Computed values

crystal  symmetry  case  method  remark  result  experimental value
AlGaIn2O4  P-3m1  -  DFT-PBE  -  energy of formation -1.77 eV/atom  -
Ta2Nb2AsP3  C2  -2% uniaxial strain along [100]  DFT-PBE  -  computed band gap 0.00 eV  -
rock-salt TiN  Fm-3m  (001) biaxial strain, ε = -0.75%  MEAM (force field)  without LO-TO splitting  top optical phonon 493 cm-1  -
CuGaSe2  P-4m2  -  DFT (LDA)  -  energy relative to the I-42d order 8.835 meV/atom  -
HfTi2PbO6  R32  -  SevenNet-l3i5 (machine-learned potential)  -  volume 12.0 Å³/atom  -
TiSiC2  P3m1  -  GW (G0W0 from PBE)  -  computed smallest direct gap 1.752 eV  -
GaSc2YN4  P4/mmm  (001) biaxial strain, ε = -1.5%  DFT-PBE  -  strain normal to the (001) plane 1.082 %  -
monoclinic ZrO2  P2_1/c  under biaxial strain of +2.25% in the (001) plane, other dimensions fixed  DFT-PBE  doubtful  mean electron mass 1.75 m_e  -
monoclinic InSe  C2/m  at 1 GPa  PBE+D3(BJ)  doubtful: the gap is so narrow that the bands may be inverted  hole mass (harmonic mean over directions) 0.208 m_e  InSe (gamma-rhombohedral, R3m) at ambient pressure: hole mass 0.17 m_e (along c, quoted measured value from earlier work)
SrBaHf2O6  P4/mmm  -  MACE-MPA-0 (machine-learned potential)  -  energy of formation -3.52 eV/atom  -
MgZn3O4  Cm  +2.4% biaxial strain in the (100) plane  MACE-MPA-0 (machine-learned potential)  -  energy relative to the unstrained cell 8.598 meV/atom; mean in-plane stress, positive in tension 4.450 GPa  -
Co2Ru2TiTa  Imm2  -  DFT (LDA)  -  density of states within about 0.2 eV of the Fermi level 1.227 states/eV per atom  -
MoTaSTe3  P3m1  -  PBE+D3(BJ)  -  energy of formation -0.51 eV/atom  -
Al3P2As  P-3m1  -  DFT-PBEsol  -  density of states within about 0.2 eV of the Fermi level 0.294 states/eV per atom  -
CdCaBr4  C2/m  -  DFT-r2SCAN  -  computed smallest direct gap 3.647 eV  -
NiPt2IrSi4  Pm  (100) biaxial strain, ε = -3%  DFT (LDA)  -  volume 13.3 Å³/atom  -
InGaN2  Cm  -1.5% uniaxial strain along [001]  DFT-PBEsol  -  hole mass (harmonic mean over directions) 0.224 m_e; energy relative to the unstrained cell 2.353 meV/atom; uniaxial stress, positive in tension -3.577 GPa  -
Co2ZnO3  C2/m  spins alternating (010) planes  vdW-DF-cx  -  density of states within about 0.4 eV of the Fermi level 1.054 states/eV per atom; largest spin moment on one atom 2.330 μB; energy relative to the ferromagnetic start 84.10 meV per Co atom  -
rutile TiO2  -  -  B3LYP  -  computed band gap 3.64 eV  band gap 3.06 eV (rutile, 298 K, stated as direct)
V2AlC MAX phase  P63/mmc  -  DFT-PBEsol  -  volume 11.8 Å³/atom  -
MgO  Fm-3m  +1.5% biaxial strain in the (111) plane  DFT-PBEsol  -  computed smallest direct gap 4.314 eV  unstrained MgO (rock-salt, Fm-3m): band gap 7.8 eV (approximate)
NiAgCo2  P4/mmm  -  DFT (LDA)  -  net moment 0.99 μB/atom  -
ordered Cd0.5Hg0.5Te  P3m1  -  DFT-PBEsol  -  volume 34.2 Å³/atom  -
AlB4As5  R3m  -  DFT-PBEsol  -  energy of formation 0.03 eV/atom  -